DFT results

ordered W0.5Mo0.5Te2, freestanding sheet; HSE06@PBE; computed smallest direct gap 1.649 eV
Cu3TaAs2I2 (#35), +0.75% (010) biaxial strain; HSE06; computed band gap 1.07 eV
LaOBiS2, freestanding sheet; RPBE; ionization potential 5.14 eV
Li2MnF6 (P-3m1), +2% biaxial strain in the (0001) plane; MACE-MPA-0 (machine-learned potential); energy relative to the unstrained cell 2.811 meV/atom; mean in-plane stress, positive in tension 2.004 GPa
ordered HgTe0.5S0.5 (#166), in the unit cell of Pb2TeS; PBEsol; density of states at the Fermi level 0.782 states/eV per atom
ordered W0.8Mo0.2 (#69); PET-MAD-S 1.6 (machine-learned potential); volume 15.9 Å³ per atom
δ-tungsten mononitride, in the unit cell of WC; PBEsol; lowest optical phonon at the zone centre (negative if imaginary) 456.7 cm⁻¹
Cd4Mg2SeS5 (#156); PBEsol; mean electron mass 0.15 electron masses
spinel disodium tungstate, -4.5% axial strain in the [111] direction; PBEsol; lattice constant a 9.063 Å; density 5.256 g/cm³; mean distance to the nearest neighbour 1.942 Å; shortest distance from W to its first shell of neighbours 1.784 Å; longest distance from W to its first shell of neighbours 1.786 Å; mean transverse strain 1.426 % [expt.: unstrained Na2WO4 (Fd-3m): a = 9.13 Å (298 K, time-of-flight neutron powder diffraction)]
Sr2ZrRuO6 (#87), +2% (001) biaxial strain; LDA; density of states within about 0.2 eV of the Fermi level 0.322 states/eV per atom; spin polarisation near the Fermi level -63.82 %; largest spin moment on one atom 1.381 μB
ordered W0.5Mo0.5S2 (#187); GFN1-xTB (tight binding) (remark: doubtful: it relaxed to a cell whose proportions differ from the given one's by over 8%); volume 17.3 Å³ per atom
Zr2N2O (#11), +3% (001) biaxial strain; r2SCAN; computed band gap 1.53 eV
vanadium mononitride (#194), +1% (0001) biaxial strain; PBE; density of states within about 0.2 eV of the Fermi level 0.419 states/eV per atom; mean Fermi velocity 2.767 10⁵ m/s; energy relative to the unstrained cell 4.099 meV/atom; mean in-plane stress, positive in tension 6.800 GPa
lead monoxide, freestanding sheet; LDA; ionization potential 4.85 eV
YGaP2 (P3m1); PBEsol; density 3.643 g/cm³; mean distance to the nearest neighbour 2.450 Å; lattice constant a 4.074 Å; lattice constant c 6.997 Å; mean distance from the Y site to its 4 nearest neighbours 2.653 Å
LaNiAl (#189), in the unit cell of LaNiZn; PBE; density of states within about 0.2 eV of the Fermi level 0.842 states/eV per atom
simple cubic antimony, 3 GPa; WC; density of states within about 0.2 eV of the Fermi level 0.478 states/eV per atom; mean Fermi velocity 16.04 10⁵ m/s
Nb3WO8 (Immm); PBE; density of states within about 0.4 eV of the Fermi level 0.452 states/eV per atom
BiVTe3, freestanding sheet; LDA; net moment 0.40 μB per atom
D022 titanium trialuminide; PBE; density of states within about 0.2 eV of the Fermi level 0.442 states/eV per atom; mean Fermi velocity 4.606 10⁵ m/s
Ga2AlAs3 (#156), +2% axial strain in the [11-20] direction; PBEsol; energy relative to the unstrained cell 2.936 meV/atom; uniaxial stress, positive in tension 2.066 GPa
Y2Ru3Ni (#166), biaxially strained by +3% in the (11-20) plane, cell otherwise fixed; PET-OMAD-S (machine-learned potential); energy relative to the unstrained cell 28.50 meV/atom; mean in-plane stress, positive in tension 8.499 GPa
HfVSe4, freestanding sheet, isotropic in-plane strain of +2%; LDA; density of states within about 0.2 eV of the Fermi level 0.551 states/eV per atom; spin polarisation near the Fermi level 77.61 %; largest spin moment on one atom 1.044 μB
ZnSiAs2 (I-42d), on the lattice of CdSiAs2; PBEsol; computed smallest direct gap 0.258 eV [expt.: unstrained ZnSiAs2 (chalcopyrite, I-42d): smallest direct gap 2.12 eV (300 K, A transition, pseudodirect material)]
YScAl2N4 (Pmm2), -1.5% uniaxial strain along [100]; r²SCAN+rVV10; mean electron mass 0.36 electron masses
AuCuSn2 (#51); PBE+D3 (remark: doubtful: it includes the strain energy of another functional's geometry); energy of formation -0.06 eV per atom
CoNi2CuAl4 (#47), -0.75% axial strain in the [001] direction; PBEsol; density of states within about 0.2 eV of the Fermi level 0.455 states/eV per atom
sudburyite (PdSb) (P63/mmc), at 4 GPa; PBEsol; resistivity times mean free path, ρλ (in the basal plane) 10.19 10⁻¹⁶ Ω m²; resistivity times mean free path, ρλ (along c) 10.18 10⁻¹⁶ Ω m²
ZrPtS2Se2, freestanding sheet; PBEsol (remark: doubtful); ionization potential 5.37 eV
HfZr2SnS8 (#12), -1.5% (001) biaxial strain; PBE; energy relative to the unstrained cell 4.026 meV/atom; mean in-plane stress, positive in tension -1.607 GPa
potassium tetrabromoplatinate (#123); PBE; lowest optical phonon at the zone centre (negative if imaginary) 42.77 cm⁻¹
AuIn2Sb2 (#164), 1 GPa; PBEsol (remark: doubtful: the cells may differ in a second way, such as a distortion that only some of them made, so their differences needn't come from the stated change); density of states within about 0.2 eV of the Fermi level 0.529 states/eV per atom